DFT results

* rock-salt LaSe (space group Fm-3m): r²SCAN mean atomic volume 28.5 A^3/atom; vs expt.: volume = 27.60 Å³/atom (diffraction)
* vacancy-ordered double perovskite Rb2HfBr6: r2SCAN+rVV10 D_calc 4.66 g/cc, formation energy ΔEcp relative to the most competing phases -83 meV/atom, crystal binding energy relative to isolated atoms 3.78 eV/atom